Q: What does WC give for In2N5Sc3 (space group C2/m)?
A: The calculated E_gap is 1.35 eV.

Task: estimate the HSE06 hybrid DFT result for S5SeSn4Te2 (space group Cm).
Answer: calculated E_gap 0.00 eV

Task: estimate the DFT-LDA result for boron nitride (BN) (space group P-6m2).
Answer: calculated E_gap 4.15 eV
In the lab, it shows an optical gap of 6.04 eV (deep-UV cryogenic micro-photoluminescence of the exciton).

Task: estimate the DFT (PBEsol) result for a sheet of WSe2.
Answer: calculated E_gap 1.69 eV

Q: What does WC give for cubic indium phosphide (space group F-43m)?
A: The calculated E_gap is 0.58 eV.
As measured, InP (F-43m) has a band gap of 1.35 eV (cubic (-43m)).

Task: estimate the DFT (PBEsol) result for L12 Au3Ni.
Answer: calculated E_gap 0.00 eV

Q: What does DFT-LDA give for the (11-20) Al2AsInP2 surface (space group P3m1) (10.0 Å film)?
A: The calculated E_gap is 0.95 eV.

Task: estimate the TPSS result for the (101) surface of rutile GeO2 (space group P42/mnm) (9.7 Å film).
Answer: calculated E_gap 1.84 eV
In experiments on bulk GeO2 (rutile, P42/mnm), the optical gap is 5.35 eV (direct-allowed transition).

Q: What does HSE06@PBE give for alpha-quartz SiO2 (space group P3221)?
A: The calculated E_gap is 7.67 eV.
In the lab, it shows a band gap of 9.0 eV (quartz, approximate).

Task: estimate the HSE06 hybrid DFT result for CdTe2Zn (space group P-4m2).
Answer: calculated E_gap 1.58 eV

Task: estimate the HSE06@PBE result for InGa5P3As3 (space group P31m).
Answer: calculated E_gap 1.08 eV

Task: estimate the HSE06 hybrid DFT result for HgMg3O6Zn2 (space group C2).
Answer: calculated E_gap 2.50 eV

Q: What does PBEsol+D3(BJ) give for Bi2SSb2Te5 (space group P1) (remark: doubtful: the gap is so narrow that the bands may be crossed or inverted)?
A: The calculated E_gap is 0.14 eV.

Q: What does HSE06@PBE give for norsethite BaC2MgO6 (space group R-3m)?
A: The calculated E_gap is 6.17 eV.

Q: What does DFT (PBEsol) give for the (010) Al2AsBi2In surface (space group Cm) (6.7 Å film) (remark: doubtful: the gap is so narrow that the bands may be crossed or inverted)?
A: The calculated E_gap is 0.06 eV.

Task: estimate the HSEsol result for a two-dimensional (2D) nanosheet of CPbSSi (space group R3m) (1 layer).
Answer: calculated E_gap 1.16 eV

Task: estimate the r2SCAN meta-GGA result for the (11-20) AlBi2Ga surface (space group P3m1) (11.2 Å film).
Answer: calculated E_gap 0.60 eV

Q: What does DFT (PBE) give for the (010) surface of PtNiGe2 (space group P21/m) (7.3 Å film)?
A: The calculated E_gap is 0.00 eV.

Task: estimate the LAK result for NbSb2Ta (space group Imm2).
Answer: calculated E_gap 0.00 eV

Task: estimate the DFT (PBE) result for the (010) surface of Zn4SSeTe2 (space group Cm) (4.2 Å film).
Answer: calculated E_gap 2.48 eV

Task: estimate the HSE06 hybrid DFT result for In2GaAlN4 (space group Pm).
Answer: calculated E_gap 1.65 eV

Task: estimate the DFT-LDA result for the (0001) δ-Al3Pd2 surface (15.7 Å film).
Answer: calculated E_gap 0.00 eV

Task: estimate the HSEsol result for the (110) surface of HgTe (space group F-43m) (4.7 Å film).
Answer: calculated E_gap 1.90 eV
Experiment gives bulk HgTe (zincblende, F-43m) a band gap of 0.0 eV (298 K, zero-gap, direct).

Q: What does DFT (PBEsol) give for the (0001) Nb3S4 surface (space group P63/m) (5.0 Å film)?
A: The calculated E_gap is 0.00 eV.
When bulk Nb3S4 (P63/m) is measured, the band gap is 0 eV (a metal, no gap).

Task: estimate the HSE06@PBE result for a two-dimensional (2D) nanosheet of orthorhombic germanium monosulfide (space group Pnma) (3 layers).
Answer: calculated E_gap 1.94 eV
In experiments on GeS (Pnma), the band gap is 1.6 eV (nanostructure, 60 layers, absorption edge).

Task: estimate the HSE06@PBE result for the (010) MgO3Zn2 surface (space group Imm2) (19.6 Å film).
Answer: calculated E_gap 3.17 eV
When MgO3Zn2 (alloy, P63mc) is measured, the band gap is 3.99 eV (film, optical transmission).

Q: What does DFT (PBE) give for the (100) α-PbO2-type tin dioxide surface (7.2 Å film)?
A: The calculated E_gap is 1.23 eV.
When SnO2 (Pbcn) is measured, the band gap is 3.79 eV (film, (100) face, optical transmittance).

Task: estimate the HSE06@PBE result for the (11-20) AlInO3 surface (space group R3c) (10.3 Å film).
Answer: calculated E_gap 3.41 eV

Q: What does DFT-LDA give for the (101) Ga4Ti2Y surface (space group I4/mmm) (4.2 Å film)?
A: The calculated E_gap is 0.00 eV.

Q: What does PBE0@PBE give for the (100) Cs2Se3 surface (space group Cmc21) (4.1 Å film)?
A: The calculated E_gap is 3.10 eV.

Task: estimate the DFT (PBE) result for baddeleyite-type titanium dioxide (space group P21/c).
Answer: calculated E_gap 2.26 eV
Experiment gives TiO2 (phase not stated) a band gap of 3.2 eV.

Task: estimate the WC result for the (100) CGe2Si2Sn surface (space group I-4m2) (5.5 Å film).
Answer: calculated E_gap 0.00 eV